Simulation summary

PbCs2Br4 (C2/m, monoclinic) (+2% biaxial strain parallel to (010)) was studied in r²SCAN (remark: without LO-TO splitting), where its ω_max(Γ) equals 122 cm-1.

Within MACE-MPA-0 (machine-learned potential), PtY (P6_3/mmc, hexagonal) (remark: without LO-TO splitting) is found to have an ω_max(Γ) of 151 cm-1.

Within r²SCAN, Ga2VTi3N2 (P3m1, trigonal) (remark: without LO-TO splitting) is found to have an ω_max(Γ) of 610 cm-1.

ordered Ta0.5Nb0.5Co3Al2 (I4/mmm, tetragonal) (-0.75% biaxial strain parallel to (001)) was studied in r²SCAN (remark: without LO-TO splitting), where its ω_max(Γ) equals 420 cm-1.

SnCdCu2SeTe3 (Cm, monoclinic) (-1.5% uniaxial strain parallel to [010]) was studied in GGA-PBEsol (remark: without LO-TO splitting), where its ω_max(Γ) equals 201 cm-1.

Pt2HfSi2 (I4/mmm, tetragonal) was studied in r²SCAN (remark: without LO-TO splitting), where its ω_max(Γ) equals 557 cm-1.

Within r²SCAN, ScLa4 (R-3m, rhombohedral) (at a pressure of 2 GPa) (remark: without LO-TO splitting) is found to have an ω_max(Γ) of 153 cm-1.

Within rVV10, Cd2MnI5Cl (Cm) (-3% uniaxial strain along [100]) (remark: without LO-TO splitting) is found to have an ω_max(Γ) of 200 cm-1.

Within r²SCAN, Li3PTeSe3 (Cm, monoclinic) (+0.75% biaxial strain parallel to (100)) (remark: without LO-TO splitting) is found to have an ω_max(Γ) of 422 cm-1.

TaHfGe (Ima2, orthorhombic) was studied in GGA-PBEsol (remark: without LO-TO splitting), where its ω_max(Γ) equals 284 cm-1.

Within PET-OMAD-S (machine-learned potential), ordered Mg0.5Zn0.5In2O4 (F-43m, cubic) (remark: without LO-TO splitting) is found to have an ω_max(Γ) of 575 cm-1.

MoN (P63/mmc) (-1.2% biaxial strain in the (10-10) plane) was studied in r²SCAN (remark: without LO-TO splitting), where its ω_max(Γ) equals 626 cm-1.

SiGe (P3m1) was studied in GFN1-xTB (tight binding) (remark: without LO-TO splitting), where its ω_max(Γ) equals 333 cm-1. Experiment gives Si0.5Ge0.5 (diamond-type random alloy, Fd-3m) a highest zone-centre phonon of 490 cm⁻¹ (film, 300 K, Raman scattering).

Within GGA-PBEsol, NbV2CN2 (Amm2) (remark: without LO-TO splitting) is found to have an ω_max(Γ) of 637 cm-1.

ordered In0.5Ga0.5Te0.5S2.5 (P1, triclinic) was studied in r²SCAN (remark: without LO-TO splitting), where its ω_max(Γ) equals 387 cm-1.

Within PET-OMat-S (machine-learned potential), Ni3Ca2 (P-3m1, trigonal) (remark: without LO-TO splitting) is found to have an ω_max(Γ) of 281 cm-1.